With PBE, we obtain for chalcopyrite ZnSiP2 in I-42d a unit cell dimension a of 5.419 angstrom, a unit-cell parameter c of 10.54 angstrom, a crystallographic density D<sub>x</sub> of 3.337 g/cm3, a ⟨d<sub>NN</sub>⟩ of 2.298 angstrom and a shortest nearest-neighbor distance of 2.270 angstrom. Experiment gives it a = 5.4, c = 10.441 Å (chalcopyrite, 298 K) and a density of 3.39 g/cm³ (X-ray).
With PW91, we obtain for the (11-20) face of rhombohedral Pb<sub>5</sub>SSe<sub>2</sub>Te<sub>2</sub> in R3m, #160 (6.6 Å slab) an electron affinity (EA) of 3.9 eV.
Calculations on monoclinic SnSiGe<sub>2</sub>S<sub>4</sub>Se<sub>4</sub> in Pm, #6 with optB88-vdW (remark: doubtful: it includes the strain energy of another functional's geometry) yield an E<sub>form</sub> of -0.3 eV/atom.
Calculations on rhombohedral VNbC<sub>2</sub> in R-3m, #166 with PBE yield a density of states within about 0.4 eV of the Fermi energy of 0.466 states/eV per atom.
With PET-MAD-S 1.6 (machine-learned potential), we obtain for Al4N3F3 in C2 a volume per atom of 10 Å3/atom.
With PBE+D3(BJ), we obtain for hexagonal gallium(II) sulfide a volume per atom of 21 Å3/atom. Experiment gives GaS (P63/mmc) a volume of 21.57 Å³/atom (diffraction).
Calculations on tetragonal Al<sub>2</sub>GaBAs<sub>4</sub> in P-42m, #111 with PET-MAD-S 1.6 (machine-learned potential) yield a G<sub>H</sub> of 53.35 GPa, a VRH Young's modulus of 130.4 GPa, a Γ-point frequency of the computational cell's topmost phonon branch of 510.1 cm⁻¹, a mixing energy relative to Al<sub>3</sub>GaAs<sub>4</sub> and GaB<sub>3</sub>As<sub>4</sub> in the P-43m structure of 76.66 meV per atom, a Hill-averaged Poisson ratio of 0.222 and a Vickers hardness (empirical model) of 8.056 GPa.
With PBE, we obtain for LaPd2Si2 in I4/mmm (under +1.5% of biaxial strain in the (001) plane) a density of states within about 0.4 eV of the Fermi energy of 0.534 states/eV per atom.